Simulation summary

According to DFT (PBEsol), monoclinic ordered AgSbS1.5Te1.5 (Cm) has a DOS at EF of 0.188 states/eV per atom. At the DFT (PBE) level, orthorhombic PtNiGe2 (Pmn2_1) (+3% axial strain along [001] at fixed cross-section) shows a DOS at EF of 0.379 states/eV per atom, an E_strain of 6.808 meV atom⁻¹ and an axial stress under uniaxial loading (tensile positive) of 4.711 GPa. At the DFT (r2SCAN) level, trigonal Ti4In2NO (P-3m1) shows a DOS at EF of 0.620 states/eV per atom. According to DFT (PBEsol), tetragonal KFeZr2O6 (P4/mmm) has a DOS at EF of 0.248 states/eV per atom, a spin polarisation near the Fermi level of -100 % and a maximum local spin moment of 3.786 μ_B. At the DFT (PBE) level, tetragonal ZrVC2 (P4/mmm) shows a DOS at EF of 0.506 states/eV per atom and an average Fermi velocity of 3.888 10⁵ m/s. According to AM05, NiSi2 (Fm-3m) has a DOS at EF of 0.294 states/eV per atom, an average Fermi velocity of 6.592 10⁵ m/s, a shear modulus (VRH average) of 54.34 GPa, a Young's modulus (Voigt–Reuss–Hill average) of 146.7 GPa, a C11 of 203.6 GPa and a C12 of 142.0 GPa. At the DFT (LDA) level, rhombohedral Al4C2Ge (R3m) (pressure: 3 GPa) (remark: doubtful: the k-mesh, or the interpolation on it, may be too coarse) shows a DOS at EF of 0.252 states/eV per atom. At the DFT (PBE) level, orthorhombic TiMo (Cmmm) (pressure: 16 GPa) shows a DOS at EF of 1.066 states/eV per atom and an average Fermi velocity of 4.907 10⁵ m/s. According to BLYP, orthorhombic Cu5CoSn2 (Pmm2) has a DOS at EF of 0.614 states/eV per atom. At the r2SCAN+SOC level, Sb (Im-3m) shows a DOS at EF of 0.572 states/eV per atom and an average Fermi velocity of 14.34 10⁵ m/s. At the DFT (LDA) level, trigonal WVS2Te2 (P3m1) shows a DOS at EF of 0.364 states/eV per atom, a spin polarisation near the Fermi level of -52.88 % and a maximum local spin moment of 0.567 μ_B. According to DFT (PBEsol), monoclinic CdCu3O4 (Pm) has a DOS at EF of 0.623 states/eV per atom. At the DFT (PBEsol) level, rock-salt TaN shows a DOS at EF of 0.409 states/eV per atom and an average Fermi velocity of 9.602 10⁵ m/s. According to r2SCAN+rVV10, hexagonal PtSe2 (P6_3/mmc) has a DOS at EF of 0.491 states/eV per atom. At the DFT (PBEsol) level, cubic SrRuO3 shows a DOS at EF of 0.572 states/eV per atom, a spin polarisation near the Fermi level of 8.64 % and a maximum local spin moment of 0.925 μ_B. Measurements on SrRuO3 (Pnma) find an ordered moment of 1.4 μB (for Ru, neutron powder diffraction). According to DFT (r2SCAN), cubic ZrN (uniaxial strain ∥ [001]: +2%) has a DOS at EF of 0.333 states/eV per atom, an average Fermi velocity of 10.18 10⁵ m/s, an E_strain of 7.052 meV atom⁻¹ and an axial stress under uniaxial loading (tensile positive) of 9.152 GPa. At the DFT (PBEsol) level, W3Co3Ge2Si (P-6) shows a DOS at EF of 0.977 states/eV per atom. At the DFT (PBE) level, orthorhombic LaNbSi2 (Pmn2_1) shows a DOS at EF of 0.345 states/eV per atom. At the DFT (PBE) level, monoclinic AuCuPd (P2/m) ([100]–[010] shear strain: +3.6%) shows a DOS at EF of 0.319 states/eV per atom. According to DFT (PBEsol), tetragonal Bi2O2Te (I4/mmm) has a DOS at EF of 0.040 states/eV per atom. At the DFT (LDA) level, hexagonal CoBN2 (P-6m2) (using the FeBN2 cell parameters) (remark: doubtful: it relaxed to a cell whose proportions differ from the given one's by over 8%) shows a DOS at EF of 0.391 states/eV per atom and an average Fermi velocity of 5.635 10⁵ m/s. At the DFT (PBE) level, MoNbS2Se2 (P-6m2) shows a DOS at EF of 0.501 states/eV per atom. At the DFT (PBEsol) level, hexagonal ordered In0.5Al0.5Sn2P (P-6m2) (remark: doubtful) shows a DOS at EF of 0.491 states/eV per atom. At the DFT (LDA) level, Zr2CN (P4/mmm) (+1.5% uniaxial strain along [100]) shows a DOS at EF of 0.245 states/eV per atom and an average Fermi velocity of 7.896 10⁵ m/s.